First-principles data

compound; space group; theory; birefringence Δn; refractive index; expt.
NbKB2O6; #31; r²SCAN, of the electrons alone, at long wavelengths; 0.017; 1.783; -
K2Pb2O3; I213; r²SCAN, of the electrons alone, at long wavelengths; 0.000; 2.201; -
Rb2Bi2Cl5F3; Amm2; r²SCAN, of the electrons alone, at long wavelengths; 0.272; 1.847; -
SiO2; #119; r²SCAN, of the electrons alone, at long wavelengths; 0.002; 1.447; "SiO2 (quartz (amethyst), P3121): size of the birefringence 0.009 (single crystal); SiO2 (quartz): refractive index 1.544 (white light)"
AuGeSb2Se5; #10; r²SCAN, of the electrons alone, at long wavelengths; 1.671; 4.873; -
SnBa2; #225; HSE06, of the electrons alone, at long wavelengths; 0.000; 3.000; -
Na2SiP2; #72; r²SCAN, of the electrons alone, at long wavelengths; 0.469; 2.457; -
AuCsP; #12; r²SCAN, of the electrons alone, at long wavelengths; 0.873; 2.779; -
ScAuS2; #166; r²SCAN, of the electrons alone, at long wavelengths; 0.380; 2.699; -
NaSi3BO8; P-1; r²SCAN, of the electrons alone, at long wavelengths; 0.014; 1.572; refractive index 1.554 (reedmergnerite, single crystal, at 589 nm, least principal value)
PbCsF3; #160; r²SCAN, of the electrons alone, at long wavelengths; 0.006; 1.686; PbCsF3 (Pm-3m): refractive index 1.599 (powder, at 589 nm, grain immersion)
WMgPb2O6; #146; HSE06, of the electrons alone, at long wavelengths; 0.009; 2.310; -